DFT results

HSE06 gives chalcopyrite copper indium telluride a calculated largest energy gap near the Fermi level of 1.048 eV and a calculated electronic gap between occupied and empty levels of 1.048 eV. Measurements on it find a band gap of 0.95 eV.
r2SCAN gives the (110) facet of HfPt$_{2}$ (I4/mmm) (d$_{slab}$ = 12.1 Å) a mean distance to the closest neighbouring atom of 2.728 angstrom, a geometric slab thickness excluding atomic radii of 9.564 angstrom and a shortest nearest-neighbor distance of 2.686 angstrom.